| Crystal | Space group | Case | lab value | Method | Remark | Result |
|---|---|---|---|---|---|---|
| Pt$_3$ZrSi$_3$Ge | Pm | - | - | DFT-PBE | - | DOS within ~0.2 eV of E$_F$ 0.444 states/eV per atom |
| TiMo3Co8 | P-4m2 | -1% biaxial strain in the (001) plane | - | DFT-PBEsol | - | V/N 11.5 Å^3/atom |
| AgCuCl$_2$ | P4/mmm | - | - | DFT-PBE | - | elastic constant C$_{33}$ 53.67 GPa; elastic constant C$_{44}$ 6.35 GPa; Poisson's ratio (Voigt–Reuss–Hill average) 0.446; aggregate compressional wave velocity V$_P$ 3.286 km/s; transverse sound velocity v$_t$ of the polycrystalline aggregate 1.029 km/s; elastic Debye temperature θ$_D$ 128.5 K |
| 1T-hafnium diselenide | P$\bar{3}$m1 | - | smallest direct gap 2.02 eV (1T, reflectivity) | DFT (LDA) | - | computed minimum direct band gap 1.329 eV |
| ordered MoS$_{0.5}$Se$_{1.5}$ | - | 2D slab, ε$_{biax}$ = -1.5% in plane | - | DFT-r2SCAN | doubtful | E$_{vac}$ − E$_{CBM}$ 4.06 eV |
| Co$_5$N$_8$ | F$\bar{4}$3m | in the unit cell of Co$_5$O$_8$ | - | DFT-PBEsol | - | net magnetic moment μ 0.09 μB/atom |
| Bi$_3$SbS$_6$ | - | 2D slab | - | DFT-PBE | - | computed minimum direct band gap 1.236 eV |
| TiTaC2 | R-3m | - | - | DFT-PBEsol | - | DOS within ~0.2 eV of E$_F$ 0.297 states/eV per atom; mean Fermi velocity ⟨v$_F$⟩ 6.729 10⁵ m/s; Drude ħω_p (rms average over x, y and z) 6.181 eV; ab-plane unscreened plasma frequency 6.129 eV; intraband plasma frequency ω$_p$ (E ∥ c) 6.284 eV; direction-averaged resistivity scaling figure of merit (ρ$_{0λ}$) 9.378 10⁻¹⁶ Ω m² |
| ordered Sn$_{0.5}$Si$_{0.5}$O$_2$ | Cmmm | under biaxial strain of +1% in the (001) plane | - | HSE06@PBE | - | computed minimum direct band gap 3.868 eV |
| MoZrN$_2$ | P$\bar{6}$m2 | under biaxial strain of +0.5% in the (0001) plane | - | vdW-DF-cx | - | DOS within ~0.2 eV of E$_F$ 0.417 states/eV per atom; mean Fermi velocity ⟨v$_F$⟩ 4.461 10⁵ m/s; ΔE vs. the undeformed cell 1.191 meV per atom; average of the two in-plane principal stresses (tension taken as positive) 2.677 GPa |
| MnKAs | P4/nmm | - | - | DFT-r2SCAN | - | V/N 24.7 Å^3/atom |
| CoSi | P4/mmm | - | - | DFT-PBEsol | - | DOS within ~0.2 eV of E$_F$ 0.546 states/eV per atom; spin polarisation of the electronic states near the Fermi level -8.90 %; highest spin magnetic moment among all atomic sites 0.450 μB |
| PdTiZr$_2$Si$_4$ | Pm | under biaxial strain of +1.2% in the (010) plane | - | DFT-PBE | - | DOS within ~0.2 eV of E$_F$ 0.557 states/eV per atom |
| GeSiC2 | P-6m2 | - | - | PBEsol+D3(BJ)-ATM | - | average electron effective mass 0.35 m0 |
| Se (selenium) | Pm$\bar{3}$m | - | Se (phase not stated): bulk modulus 9.1 GPa (measurement temperature between 1 and 300 K) | PBE+D3(BJ) | - | incompressibility 80 GPa |
| RhCo3 | Cmmm | - | - | revPBE | - | DOS within ~0.2 eV of E$_F$ 1.316 states/eV per atom; mean Fermi velocity ⟨v$_F$⟩ 2.839 10⁵ m/s; spin polarisation of the electronic states near the Fermi level -59.78 %; highest spin magnetic moment among all atomic sites 1.865 μB |